Formula	Space group	System	Functional	Remark	Result	observed
orthorhombic SiAs$_{2}$	-	-	r²SCAN	-	mean atomic volume 24.7 A^3/atom	SiAs2 (Pa-3): volume = 18.21 Å³/atom (diffraction)
TaNbIr	Cmmm	(001) surface	r²SCAN	on the first side of (001), next to Nb and Ta	CH$_{4}$ dissociation barrier starting from the gas-phase molecule at the r2SCAN level 0.31 eV; DFT-r2SCAN reaction barrier for CH$_{4}$ dissociation from the adsorbed molecular precursor 0.56 eV; CH$_{4}$ dissociation TS energy (r2SCAN) 0.31 eV; E$_{FS}$(CH$_{4}$ dissociation, adjacent fragments, r²SCAN) -0.63 eV	-
ScSiSe$_{3}$	R$\bar{3}$	-	r²SCAN+rVV10	-	magnetic moment per atom 0.00 μ_B/atom	-
Ti$_{3}$InB	Pm$\bar{3}$m	-	r²SCAN	-	shear modulus of elasticity 101 GPa; modulus of elasticity 241 GPa	-
IrSiAs	Pmn21	-	r²SCAN	-	B$_{0}$ 182 GPa	-
NaTa$_{25}$Te$_{6}$Se$_{4}$	P4	-	r²SCAN+rVV10	-	ρ 12.31 g/cc; ΔE vs. competing phases 37 meV per atom; atomisation energy per atom 6.85 eV/atom; density of states at the Fermi level 0.60 per eV per atom	-
Li$_{14}$Ir$_{5}$B$_{10}$C$_{10}$	R$\bar{3}$m	-	r²SCAN+D4	-	mean atomic volume 9.1 A^3/atom	-
Hf$_{2}$Zr$_{2}$C$_{3}$	C2/m	-	r²SCAN	-	E$_{form}$ -0.95 eV/atom	-
RaSr$_{2}$(O$_{2}$)$_{3}$	P$\bar{1}$	-	r²SCAN	-	B$_{0}$ 78 GPa	-
FeCo$_{2}$B	Pnma	(121)-oriented surface	r²SCAN	-	surface energy 2.68 J/m²	-
Ti$_{2}$BiAs	P6$_{3}$/mmc	-	r²SCAN	-	density of states at the Fermi level 0.39 per eV per atom	-
La$_{3}$AsTe$_{3}$	I4$_{1}$32	-	HSE06	-	theoretical bandgap 0.98 eV	-
Mo$_{2}$Mn$_{6}$Si$_{2}$B$_{3}$	Pmmn	-	r²SCAN	-	theoretical bandgap 0.00 eV	-
SiTe$_{2}$	P2$_{1}$/c	-	HSE06	-	theoretical bandgap 1.75 eV	-
Pt$_{17}$Te$_{31}$	P3m1	-	r²SCAN+rVV10	-	B$_{0}$ 66 GPa	-
Tl$_{2}$HfO$_{3}$	Pnma	-	r²SCAN	-	mean atomic volume 21.9 A^3/atom	-
AuCrO$_{2}$	R$\bar{3}$m	-	r²SCAN+U	-	ρ 9.67 g/cc; ΔE vs. competing phases -19 meV per atom	-
Ir$_{3}$CuAl$_{4}$	Im$\bar{3}$m	(211)-oriented surface	r²SCAN	-	surface energy 1.84 J/m²	-
ZnBe$_{3}$Te$_{4}$	P3m1	neutral zinc-site vacancy	r²SCAN+rVV10	-	total magnetic moment change ΔM upon vacancy formation 0.00 μB	-
KLi$_{2}$VTe$_{4}$	I$\bar{4}$2m	(100)-oriented surface	r²SCAN+rVV10	-	ionization potential (IP) 5.59 eV	-
Fe2O3	Pnnm	(210) surface	r²SCAN	may be polar	surface energy 1.06 J/m²	Fe2O3 (R-3c): mean surface energy = 1.35 J/m² (300 K)
FeB$_{2}$	P2$_{1}$/m	-	r²SCAN	-	shear modulus of elasticity 250 GPa; modulus of elasticity 597 GPa	-
Ba$_{4}$Te$_{3}$	R$\bar{3}$m	-	r²SCAN+rVV10	-	ρ 4.56 g/cc; ΔE vs. competing phases 43 meV per atom; atomisation energy per atom 4.11 eV/atom; density of states at the Fermi level 0.29 per eV per atom	-
Nb2Mo2O11	Imm2	-	r²SCAN+rVV10	-	B$_{0}$ 80 GPa	-
RhSiP	Pmn2$_{1}$	-	r²SCAN	-	mean atomic volume 15.0 A^3/atom	-
Ta$_{6}$BCN	P312	(0001)-oriented surface	r²SCAN	-	surface energy 3.10 J/m²	-
SrMo$_{2}$O$_{7}$	P$\bar{1}$	-	r²SCAN	-	ρ 4.61 g/cc; ΔE vs. competing phases 21 meV per atom; atomisation energy per atom 5.76 eV/atom	-
AgSbO$_{3}$	Pmma	-	SCAN	-	magnetic moment per atom 0.00 μ_B/atom	-
TiS$_{2}$	R$\bar{3}$m	-	HSE06+D3	-	magnetic moment per atom 0.00 μ_B/atom	-
NaLaHf$_{2}$S$_{6}$	C2/m	-	r²SCAN	-	shear modulus of elasticity 18 GPa; modulus of elasticity 44 GPa	-
BiZnAsO$_{6}$	P$\bar{3}$1c	-	r²SCAN	-	ρ 7.50 g/cc; ΔE vs. competing phases 151 meV per atom; atomisation energy per atom 3.80 eV/atom	-
LuAlTe$_{3}$	Cmc2$_{1}$	-	HSE06+D3	-	theoretical bandgap 1.49 eV	-